DFT results

RuNiCu (No. 156) by PBEsol -> formation energy 0.17 eV/atom
PbSrSn2O6 (No. 121) by PBE+D3 (remark: doubtful: it includes the strain energy of another functional's geometry) -> formation energy -1.76 eV/atom
Sn4Ge3 (No. 12) by LAK (remark: doubtful: it includes the strain energy of another functional's geometry) -> formation energy 0.48 eV/atom
gamma′-Ni3Al (No. 221) by MACE-MPA-0 (machine-learned potential) -> formation energy -0.43 eV/atom; vs expt.: formation enthalpy -37.6 kcal/mol, or -0.408 eV/atom (Cu3Au type)
MoReS2Te2 (No. 187) by LDA (remark: doubtful: it includes the strain energy of another functional's geometry) -> formation energy -0.34 eV/atom
Ga2AlSbAs2 (No. 44) by rSCAN (remark: doubtful: it includes the strain energy of another functional's geometry) -> formation energy -0.39 eV/atom
Al2AsSb (R3m) by PBE+D3(BJ) -> formation energy -0.23 eV/atom
Al5B2As7 (No. 160) by PBEsol -> formation energy -0.13 eV/atom
YSc2N3 (Cmcm) by PBEsol (remark: doubtful: it includes the strain energy of another functional's geometry) -> formation energy -1.96 eV/atom
HfZr2N3 (No. 164) by PBE -> formation energy -1.74 eV/atom
Tl2AuNiSn2 (Pna21) by PBE -> formation energy -0.01 eV/atom
AuAlH4 (No. 65) by MACE-MPA-0 (machine-learned potential) (remark: doubtful: it includes the strain energy of another functional's geometry) -> formation energy 0.17 eV/atom
Ba3Mg2Zr3Sb10 (Amm2) by MS2 (remark: doubtful: it includes the strain energy of another functional's geometry) -> formation energy -0.51 eV/atom
W6C5 (No. 12) by WC -> formation energy 0.05 eV/atom
Nb2ZrO6 (No. 71) by PBE -> formation energy -2.66 eV/atom
CdHgTe2 (No. 160) by LDA (remark: doubtful: it includes the strain energy of another functional's geometry) -> formation energy -0.24 eV/atom
SbF3 (Pm-3m) by r2SCAN -> formation energy -2.36 eV/atom; vs expt.: SbF3 (Ama2): formation enthalpy -217.2 kcal/mol (298 K)
Ge2TaAsTe5 (P3m1) by r²SCAN+rVV10 (remark: doubtful: it includes the strain energy of another functional's geometry) -> formation energy -0.01 eV/atom
Ta2NbN3 (No. 44), Imm2 order with 42% unlike pairs by PBE -> formation energy -1.27 eV/atom
TaSnS4 (P-3m1) by optB88-vdW -> formation energy -0.70 eV/atom
Co3Pd (No. 187) by PBE -> formation energy 0.08 eV/atom
ThTi2O6 (No. 15) by BLYP (remark: doubtful: it includes the strain energy of another functional's geometry) -> formation energy -3.50 eV/atom; vs expt.: ThTi2O6 (C2/m): formation enthalpy -3.566 eV/atom (298 K, oxide melt drop solution calorimetry)
LiCdAuSn (No. 216) by LDA -> formation energy -0.32 eV/atom
InNbC2 (No. 186) by PET-OMAD-S (machine-learned potential) -> formation energy 0.55 eV/atom
Ga2NAs (No. 156) by PBE -> formation energy -0.05 eV/atom
KLaCrO4 (No. 65), Amm2 order with 67% unlike pairs by PBEsol (remark: doubtful: it includes the strain energy of another functional's geometry) -> formation energy -2.47 eV/atom
Cd3HgS4 (No. 156) by PET-OMat-S (machine-learned potential) -> formation energy -0.52 eV/atom
Al4Bi2AsSb (No. 111) by PBEsol -> formation energy -0.05 eV/atom
ZnSiP2 (No. 40) by PET-MAD-S 1.6 (machine-learned potential) -> formation energy -0.35 eV/atom; vs expt.: ZnSiP2 (I-42d): formation enthalpy -123.9 kJ/mol
Ta2SiGe (No. 47) by PBE -> formation energy -0.14 eV/atom
Ba3Y2O5F2 (No. 139) by LDA (remark: doubtful: it includes the strain energy of another functional's geometry) -> formation energy -3.65 eV/atom
Hf2ZrGeO8 (C222) by r2SCAN -> formation energy -3.29 eV/atom